Simulation summary

Task: estimate the DFT-PBEsol result for Sc3SeS2 [Immm].
Answer: calculated energy gap 0.00 eV

When Mo2SeS3 (alloy, P63/mmc) is measured, the optical gap is 1.79 eV (1 layer, photoluminescence).
Q: What does GW (G0W0@PBEsol) give for Mo2SeS3 [Pm]?
A: The calculated energy gap is 1.23 eV.